First-principles data

* Cu2Se (Pn-3m): revPBE (remark: doubtful) isotropic aggregate VP 3.142 km s⁻¹, isotropic aggregate VS 0.737 km s⁻¹, Debye temperature ΘD from the average sound velocity 86.34 K [observed: Cu2Se (α, Fm-3m): Debye temperature 235 K]
* wurtzite InP (P6_3mc): AM05 Debye temperature ΘD from the average sound velocity 294.4 K [observed: InP (zincblende, F-43m): Debye temperature 321 K (0 K)]
* CuGaO2 (Pna21), -1.5% biaxial strain in the (100) plane: HSE theoretical minimum vertical band gap 1.337 eV [observed: CuGaO2 (Pna21): optical gap 1.47 eV (at an unstated temperature, by diffuse reflectance, on a powder)]
* fcc Ti: AM05 near-Fermi-level density of states (DOS, window half-width ≈ 0.2 eV) 1.651 states/eV per atom, avg. Fermi velocity vF 3.538 10⁵ m/s, Voigt–Reuss–Hill shear modulus 37.75 GPa, Young's modulus (Voigt–Reuss–Hill average) 102.0 GPa, elastic tensor component C11 139.8 GPa, elastic tensor component C12 101.8 GPa [observed: Ti (P63/mmc): shear modulus 43.8 GPa (293 K, isotropic aggregate), Young's modulus 106 GPa (99.8-99.9% pure)]
* N3TiZr2 (Immm): LDA (remark: doubtful: it includes the strain energy of another functional's geometry) formation enthalpy -2.11 eV atom⁻¹
* ScGaO3 (P63/mmc): GGA-PBEsol mean atomic volume 11.0 Å3/atom
* NaAuHg (P-6m2): GGA-PBE (remark: without LO-TO splitting) top zone-centre optical mode 137 cm⁻¹
* GeNb2O2, two-dimensional crystal: WC E_vac − EF 5.23 eV